DFT results

compound & symmetry & system & functional & remark & result & experiment \\
\hline
K$_3$AuO (potassium auride oxide) & Pm$\bar{3}$m & -1% biaxial strain in the (001) plane & DFT-PBEsol & - & mean atomic volume 27.6 Å³/atom & unstrained K3AuO (Pm-3m): volume = 28.78 Å³/atom (diffraction) \\
B$_2$AsSb & R3m & -1.5% uniaxial strain along [0001] & DFT-PBEsol & - & longitudinal wave velocity of the polycrystalline aggregate 6.705 km/s; polycrystalline transverse sound velocity 4.199 km/s; Debye temperature derived from elastic moduli 551.3 K & - \\
VNbTi$_2$N$_4$ & Cmmm & - & r2SCAN+D3(BJ)-ATM+SOC & - & average DOS within approximately ±0.2 eV of the Fermi level 0.497 states/eV per atom & - \\
TiBr$_2$ (titanium dibromide) & Fm$\bar{3}$m & - & CHGNet 0.3.0 (machine-learned potential) & without LO-TO splitting & top zone-centre optical mode 150 1/cm & - \\
SnGaSrH & P3m1 & - & PBE+D3(BJ) & - & mean atomic volume 21.8 Å³/atom & volume = 22.59 Å³/atom (diffraction) \\
AlB2-type magnesium diboride & - & - & DFT-PBEsol & - & electron-phonon resistivity at 300 K 5.9 uOhm cm & resistivity = 14.4 μΩ cm (polycrystal, 300 K, fully dense, minor MgO, four-probe) \\
hexagonal close-packed yttrium & - & - & RPBE & - & average DOS within approximately ±0.2 eV of the Fermi level 1.921 states/eV per atom; avg. Fermi velocity v$_F$ 2.682 10⁵ m/s & - \\
Al$_2$GaPAs$_2$ & P3m1 & - & DFT-PBEsol & - & a 3.964 Å; lattice parameter c 9.702 Å; mass per unit volume 3.830 g cm⁻³; average nearest-neighbour interatomic distance 2.411 Å & - \\
GeSnC$_2$ & P$\bar{4}$m2 & - & DFT-PBEsol & without LO-TO splitting & top zone-centre optical mode 683 1/cm & - \\
B32 CdLi & - & - & DFT (r2SCAN) & - & total EPC strength λ 0.409; electron mean free path at 300 K 13.05 nm & - \\
rutile-type zinc fluoride & - & - & HSE06@PBE & - & calculated electronic band gap 6.08 eV & band gap = 7.0 eV \\
fluorite-type titanium hydride & - & - & DFT-PBE & - & average DOS within approximately ±0.2 eV of the Fermi level 0.581 states/eV per atom; avg. Fermi velocity v$_F$ 1.911 10⁵ m/s & - \\
TiZrGe & R3m & - & DFT-PBEsol & - & lowest ω$_{opt}$(Γ) (< 0 if imaginary) 194.2 1/cm & - \\
Al (aluminum) & Fm$\bar{3}$m & +0.5% biaxial strain in the (110) plane & DFT (r2SCAN) & doubtful: the k-mesh, or the interpolation on it, may be too coarse & mean atomic volume 16.0 Å³/atom & unstrained Al (Fm-3m): volume = 16.60 Å³/atom (diffraction) \\
MoTiN & P3m1 & - & PET-OMat-S (machine-learned potential) & - & elastic stiffness c44 70.55 GPa; ν (Hill average) 0.300; longitudinal wave velocity of the polycrystalline aggregate 7.130 km/s; polycrystalline transverse sound velocity 3.808 km/s; Debye temperature derived from elastic moduli 548.7 K & - \\
LaB2C2 & P4/mbm & - & DFT (LDA) & - & average DOS within approximately ±0.2 eV of the Fermi level 0.194 states/eV per atom & - \\